Calculated properties

[DFT-LDA] ordered W0.5Mo0.5O3 [Amm2, orthorhombic], atomically thin sheet, 1 monolayer (remark: doubtful): work function = 8.3 eV
[DFT-LDA] B2 NiAl [Pm-3m], (110) surface, 4.1 Å film: work function = 4.9 eV; vs lab value: work function = 4.81 eV (CsCl structure (B2), (110) face, photoemission low-energy cutoff)
[DFT (PBEsol)] CoMnNiPd (110) surface [Pmm2, orthorhombic], film 4.2 angstroms in thickness: work function = 4.9 eV
[optB86b-vdW] C54 titanium disilicide (001) surface [Fddd, orthorhombic], film 10.6 angstroms in thickness: work function = 3.9 eV; vs lab value: TiSi2 (Fddd): work function = 3.95 eV
[DFT (PBE)] TaReSi4 [C2/m], (100) surface, 7.9 Å film: work function = 4.9 eV
[DFT (PBEsol)] HfTiGeSi3, (100) film, about 9 Å thick (on the ordered crystal's own axes): work function = 4.1 eV
[r2SCAN meta-GGA] TiTaSi2 [R-3m], (11-20) surface, 3.6 Å film: work function = 4.5 eV
[DFT (PBE)] FePTe3, neutral phosphorus-site vacancy in a sheet, cell size N_atoms = 30: work function = 4.6 eV
[DFT-LDA] BaSrCa8 [P4/m], (110) surface, 18.6 Å film: work function = 1.6 eV
[rev-vdW-DF2] LiSc2Ga2 [P4/mbm], (100) surface, 13.7 Å film: work function = 3.6 eV
[DFT (PBEsol)] PtRu3 (111) surface [Pm-3m, cubic], film 4.4 angstroms in thickness: work function = 5.3 eV
[DFT-LDA] NbAs2 (niobium diarsenide) [C2/m, monoclinic], (100) surface, film 8.1 angstroms in thickness: work function = 4.8 eV
[r2SCAN meta-GGA] C54 titanium digermanide (001) surface [Fddd, orthorhombic], film 11.0 angstroms in thickness: work function = 4.2 eV
[DFT (PBE)] Pb2Pd (101) surface [I4/mcm, tetragonal], film 6.8 angstroms in thickness: work function = 3.9 eV
[r2SCAN meta-GGA] CHf2N3Zr2 (11-20) surface [R3m, rhombohedral], film 4.8 angstroms in thickness: work function = 3.2 eV
[DFT-LDA] rutile vanadium dioxide (100) surface, film 11.3 angstroms in thickness: work function = 5.9 eV; vs lab value: VO2 (P21/c): work function = 4.81 eV